Within TM, alpha-Ti [P6_3/mmc, #194] (+2.4% biaxial strain in the (10-10) plane) is found to have a calculated energy band gap of 0.00 eV. As measured, unstrained Ti (P63/mmc) has a band gap of 0 eV (a metal, no gap).
Within r²SCAN, SrCaBi2F10 [C2, #5] is found to have a calculated energy band gap of 5.18 eV.
CuAu-ordered GaAlN2 [P-4m2] (+2.25% shear strain between [100] and [001]) was studied in HSEsol, where its calculated energy band gap equals 4.09 eV.
Within M06-SX, B2AsP [P-4m2, #115] (3 + 3 superlattice) is found to have a calculated energy band gap of 1.54 eV.
Within GFN1-xTB (tight binding), SnSi7 [P3m1, #156] (-2.4% uniaxial strain along [1-100], other dimensions held) is found to have a calculated energy band gap of 0.00 eV.
Within HSE06, Y2Pd4SnSi3 [Amm2, #38] is found to have a calculated energy band gap of 0.00 eV.
GeO2 [Pna2_1, #33] was studied in HISS, where its calculated energy band gap equals 6.98 eV. In the lab, GeO2 (rutile, P42/mnm) shows a band gap of 4.68 eV (10 K, optical absorption).
Within LDA, Be4SeO7 [F-43m, #216] (on the lattice of Be4TeO7) is found to have a calculated energy band gap of 0.00 eV.
RbLi2BiBr3Cl3 [P1, #1] (+1% biaxial strain in the (100) plane) was studied in evGW0@r²SCAN, where its calculated energy band gap equals 5.98 eV.
In3Al2P2As3 [R3m] (+1% biaxial strain in the (0001) plane) was studied in B3LYP, where its calculated energy band gap equals 1.17 eV.
Sc3Ag2Al [P-3m1, #164] was studied in PBEsol, where its calculated energy band gap equals 0.00 eV.
Within LDA, LiCd2GaS4 [I-42m, #121] is found to have a calculated energy band gap of 1.92 eV.